Calculated properties

crystal, space group, system, theory, remark, result, observed
Mo3AlC2, P63/mmc, -, PET-OMat-S (machine-learned potential), -, single-crystal elastic constant C44 121.3 GPa; Poisson's ratio (Hill) 0.287; longitudinal wave velocity of the polycrystalline aggregate 6.798 km s⁻¹; polycrystalline transverse sound velocity 3.716 km s⁻¹; ΘD (elastic) 532.8 K, -
rocksalt mercury sulfide, -, -, vdW-DF-cx, -, ΔEf -0.36 eV atom⁻¹, HgS (phase not stated): formation enthalpy = -58.2 kJ/mol (298 K)
K₂PdSe₂, Immm, -, r2SCAN0, -, theoretical band-gap energy 2.46 eV, -
Bi₂Ge₂Te₅, -, two-dimensional (2D) nanosheet, GW (G0W0 from r2SCAN), -, theoretical band-gap energy 1.16 eV, -
H3CdSCl3, Pm, -, r2SCAN+D3(BJ), -, ΔEf -0.74 eV atom⁻¹, -
BiO₆SbSc₂, R3, -, HSE06 hybrid DFT, -, theoretical band-gap energy 4.41 eV, -
Al₄CdIn₂La, P4/mmm, uniaxial strain ε = -1.5% along [110], mBEEF, -, theoretical band-gap energy 0.00 eV, -
CrMnP₂, P6₃/mmc, -, DFT (PBEsol), -, net spin moment 0.29 μ_B/atom, -
Hf₂O₈VZr, P4̄2m, -, HSE06 hybrid DFT, -, net spin moment 0.08 μ_B/atom, -
C5H4O3, P21/c, at 4 GPa, r2SCAN+D3(BJ), -, volume per atom 8.1 Å³ per atom, "C5H4O3 (P21/c) at ambient pressure: volume = 9.97 Å³/atom (120 K, diffraction)"
PbGe2Si5, Pmm2, +1.2% uniaxial strain along [001], DFT (PBEsol), -, volume per atom 22.8 Å³ per atom, -
ThCr2Si2-type Co₂NpSi₂, -, -, DFT (PBEsol), not the ground state, polycrystalline transverse sound velocity 3.109 km s⁻¹; ΘD (elastic) 426.3 K, -
MnRbSb, P4/nmm, -, r2SCAN+rVV10, -, volume per atom 31.2 Å³ per atom, volume = 31.60 Å³/atom (diffraction)
GaIr₃La₄, Pmm2, pressure: 3 GPa, vdW-DF-cx, -, mean density of states in a window of roughly ±0.2 eV centred on EF 0.576 states/eV per atom, -
MgBi2O6, P42/mnm, +1.5% uniaxial strain along [110], rSCAN, -, theoretical band-gap energy 0.00 eV, unstrained MgBi2O6 (P42/mnm): optical gap = 1.61 eV (diffuse reflectance)
Al₂Mo₃, P4/mbm, pressure: 10 GPa, r2SCAN meta-GGA, -, mean density of states in a window of roughly ±0.2 eV centred on EF 0.707 states/eV per atom, -